Computed values

compound  space group  case  theory  result  expt.
Ba₂RhTaO₆  Fm3̄m  -  HSE06  lowest q = 0 optical phonon frequency ν_opt (minus sign if imaginary) 123.5 cm⁻¹  -
litharge (PbO)  -  uniaxial strain ε = -3% along [001]  rev-vdW-DF2  lowest q = 0 optical phonon frequency ν_opt (minus sign if imaginary) 83.08 cm⁻¹; κl,avg (300 K) 6.679 W/m·K; lattice thermal conductivity perpendicular to the c axis at 300 K 9.184 W/m·K; κL,c(300 K) 1.669 W/m·K; κl,avg (300 K, no isotope scattering) 6.687 W/m·K  unstrained PbO (phase not stated): thermal conductivity = 2.9 W/(m K) (polycrystal, 311 K), thermal conductivity = 2.8 W/(m K) (298 K)
4H-Ge  -  (112̄0)-plane biaxial strain: +3.6%, cell clamped out of plane  Tersoff (force field)  lowest q = 0 optical phonon frequency ν_opt (minus sign if imaginary) 73.45 cm⁻¹  -
FrGe₂F₅  I4/mmm  -  PET-MAD-S 1.6 (machine-learned potential)  lowest q = 0 optical phonon frequency ν_opt (minus sign if imaginary) -301.8 cm⁻¹  -
InN  F4̄3m  (001) plane strained biaxially by -1.6%  PBEsol  lowest q = 0 optical phonon frequency ν_opt (minus sign if imaginary) 452.5 cm⁻¹  -
Sn₂SiGe₂  R3m  at p = 6 GPa  PBEsol  lowest q = 0 optical phonon frequency ν_opt (minus sign if imaginary) 19.41 cm⁻¹  -
Ba2IrO4  I4/mmm  +3.6% shear strain between [100] and [001]  PET-OMat-S (machine-learned potential)  lowest q = 0 optical phonon frequency ν_opt (minus sign if imaginary) 88.44 cm⁻¹  -
Cs₅AgCl₄  I4/mmm  uniaxial strain ε = +0.8% along [001]  PBEsol  lowest q = 0 optical phonon frequency ν_opt (minus sign if imaginary) 15.98 cm⁻¹  -
CaF₂  Fm3̄m  (110) plane strained biaxially by +2%  r²SCAN  lowest q = 0 optical phonon frequency ν_opt (minus sign if imaginary) 228.1 cm⁻¹; κl,avg (300 K) 8.031 W/m·K; κl,avg (300 K, no isotope scattering) 8.066 W/m·K  unstrained CaF2 (Fm-3m): thermal conductivity = 9.2 W/(m K) (295 K)
InGaAl2P4  P-42m  +1.6% uniaxial strain along [001]  PBEsol  lowest q = 0 optical phonon frequency ν_opt (minus sign if imaginary) 77.26 cm⁻¹  -
YGe2TaO8  I-4m2  -  r2SCAN+D3(BJ)  lowest q = 0 optical phonon frequency ν_opt (minus sign if imaginary) 83.31 cm⁻¹; relative permittivity εr (electronic contribution, averaged over directions) 4.149; directionally averaged long-wavelength refractive index 2.037; birefringence (ne − no) 0.130  -
ScVO₄  C2/m  -  PBEsol  lowest q = 0 optical phonon frequency ν_opt (minus sign if imaginary) -211.1 cm⁻¹; relative permittivity εr (electronic contribution, averaged over directions) 5.564; directionally averaged long-wavelength refractive index 2.359  -